DFT results

| compound | symmetry | case | functional | remark | result | experimental value |
|---|---|---|---|---|---|---|
| Pb2ZnO2Cl2 | C2/m | +3% biaxial strain in the (001) plane | rev-vdW-DF2 | - | volume 20.7 Å³/atom | - |
| Pt3In | I4/mmm | +2.4% uniaxial strain along [110] | GGA-PBEsol | - | volume 16.1 Å³/atom | unstrained Pt3In (Pm-3m): volume 15.86 Å³/atom (diffraction) |
| 3R-calcium disilicide | - | - | TM | - | volume 21.9 Å³/atom | CaSi2 (P-3m1): volume 22.25 Å³/atom (diffraction) |
| Cu4Ag3Ni | Pmm2 | - | PET-OMat-S (machine-learned potential) | - | volume 13.9 Å³/atom | - |
| AlY4S3 | I4/mmm | constrained to the Y4InS3 lattice | PET-OMat-S (machine-learned potential) | - | elastic constant C44 28.72 GPa; Poisson's ratio (Hill average) 0.232; longitudinal speed of sound in a polycrystal 5.210 km/s; transverse speed of sound in a polycrystal 3.076 km/s; elastic Debye temperature 354.1 K | - |
| Ni7Ta | P-6m2 | - | r²SCAN | - | density of states within about 0.2 eV of the Fermi level 1.374 states/eV per atom; shear modulus (Hill average) 85.36 GPa; Young's modulus (Hill average) 228.2 GPa; elastic constant C11 358.6 GPa; elastic constant C12 186.6 GPa; elastic constant C13 148.9 GPa | - |
| Sn2HfSiO8 | Pmmm | - | SevenNet-0 (machine-learned potential) | doubtful: a label or description may not fit the structure that was computed | energy relative to the Immm order 67.15 meV/atom | - |
| Ge2HfSiO8 | Pmmm | - | r²SCAN | - | energy of formation -2.51 eV/atom | - |
| Pb6S5Se | C2/m | - | SevenNet-l3i5 (machine-learned potential) | - | volume 27.6 Å³/atom | - |
| HfV3Pb2C2 | P3m1 | - | PET-OMAD-S (machine-learned potential) | - | bulk modulus 132 GPa | - |
| Ga2AlBN4 | P-6m2 | - | r²SCAN | - | mean electron mass 0.31 m_e | - |
| IrNbSi | Pnma | - | HSE | - | energy of formation -1.04 eV/atom | - |